At the r²SCAN level, Ni$_{4}$B$_{3}$ (space group Pnma) (biaxially strained by -3% in the (001) plane) shows a mean atomic volume of 8.0 Å³/atom. Measurements on unstrained Ni4B3 (Pnma) find a volume of 8.36 Å³/atom (diffraction).

At the GGA-PBEsol level, Rb$_{4}$TiSe$_{4}$ (space group P$\bar{4}$3m) shows an arithmetic mean of the Voigt and Reuss shear moduli of 7.56 GPa, an E$_{Hill}$ of 19.47 GPa, a second-order elastic constant C$_{11}$ of 30.56 GPa, a second-order elastic constant C$_{12}$ of 7.67 GPa and a second-order elastic constant C$_{44}$ of 5.69 GPa.

According to GGA-PBEsol, ScHfCu$_{2}$ (space group Pm) (remark: doubtful) has an electronic DOS in a window of about ±0.2 eV centered on the Fermi energy of 0.679 states/eV per atom.

At the r²SCAN level, In$_{3}$Te$_{2}$S (space group I4/mmm) (P = 1.5 GPa) shows a calculated energy gap of 0.00 eV.

At the GGA-PBE level, MnZnO$_{2}$ (space group P3m1) (biaxially strained by +3% in the (0001) plane) shows an electronic DOS in a window of about ±0.2 eV centered on the Fermi energy of 0.102 states/eV per atom, a spin polarization near the Fermi level of 78.00 % and a maximum site-projected spin moment of 4.517 μ_B.

According to r²SCAN, Li$_{2}$CdSi (space group P$\bar{6}$m2) has an electronic DOS in a window of about ±0.2 eV centered on the Fermi energy of 0.460 states/eV per atom and a mean Fermi speed of 8.082 10⁵ m/s.

According to PBE+D3(BJ), tetradymite-type Sb$_{2}$SeTe$_{2}$ (space group R$\bar{3}$m) (biaxially strained by +1.5% in the (0001) plane) has a strain energy per atom of 3.111 meV/atom and an average in-plane stress (tensile positive) of 1.117 GPa.

According to PBE+D3, RbI (space group P6$_{3}$/mmc) (P = 1 GPa) has an arithmetic mean of the Voigt and Reuss shear moduli of 3.65 GPa, an E$_{Hill}$ of 10.02 GPa, a second-order elastic constant C$_{11}$ of 14.65 GPa, a second-order elastic constant C$_{12}$ of 12.54 GPa and a second-order elastic constant C$_{13}$ of 10.31 GPa. Measurements on RbI (Fm-3m) at ambient pressure find a shear modulus of 5 GPa. Measurements on RbI (NaCl structure, Fm-3m) at ambient pressure find a Young's modulus of 13.04 GPa (polycrystal, 298 K, Voigt-Reuss-Hill average of single-crystal constants, from single-crystal elastic constants).

According to GGA-PBE, Ge3Si (space group P3m1) (+5.4% shear strain between [1-100] and [0001]) (remark: without LO-TO splitting) has a highest-frequency Γ mode without LO–TO splitting of 383 cm⁻¹.

At the PET-MAD-S 1.6 (machine-learned potential) level, Al$_{3}$PAs$_{2}$ (space group P3m1) shows a bulk modulus B of 71 GPa.

At the GGA-PBEsol level, In$_{3}$GaN$_{4}$ (space group P3m1) (+1% equibiaxial strain in (0001), other strain components zero) shows a strain energy per atom of 2.702 meV/atom and an average in-plane stress (tensile positive) of 3.148 GPa.

At the rVV10 level, tetragonal FeTe (space group P4/nmm) (remark: doubtful: the cells may be in different spin or electronic states, so their differences needn't come from the stated change) shows a second-order elastic constant C$_{44}$ of 17.37 GPa.